First-principles data

At the r²SCAN level, FeSi (iron monosilicide) in C2/m (remark: metallic, and in good metals electrons carry most of the heat) shows a ratio of bulk modulus to shear modulus of 1.66, a longitudinal wave speed c<sub>L</sub> of 7.24 km/s, a transverse sound velocity of 4.19 km/s, a Debye-averaged speed of sound of 4.65 km/s, a T<sub>Debye</sub> of 621 K and a minimum lattice thermal conductivity of 1.8 W/m·K. In experiments on FeSi (P213), the Debye temperature is 690 K (from elastic constants, ultrasonic elastic constants).
At the r2SCAN+U+rVV10 level, TiSe2O5 in C2/c shows a hole mass 6° off the c-axis of 1.1 mₑ, a hole effective mass at 6° from the a* axis of 1.8 mₑ and a hole effective mass along b of 2.3 mₑ.
According to r²SCAN, Co3 Rh2 in C2/m has a Rh atomic magnetic moment μ(Rh) of 0.91 Bohr magnetons.
At the r2SCAN+U level, O6 Sc1 Sr2 W1 in P2<sub>1</sub>/c shows a m<sub>h</sub>* (13° from c*) of 2.6 mₑ, a hole effective mass along b of 4.8 mₑ and a hole effective mass at 13 degrees from the crystallographic a direction of 6.3 mₑ.
According to r²SCAN, Ba1 Cr1 Cu1 Se3 in Cmcm has a formation enthalpy of -1.17 eV per atom.
At the r2SCAN+rVV10 level, Cu1 P15 in P-1 shows an electron effective mass of 1.10 mₑ.
At the HSE06 level, Pu2 Rb2 Se6 Zr1 in C2/m shows a calculated E<sub>g</sub> of 1.43 eV.
According to r2SCAN+rVV10, Al2 Au1 Br8 Cs1 in R-3 has a calculated lowest direct bandgap of 2.57 eV and a calculated SOC-corrected band gap of 2.27 eV.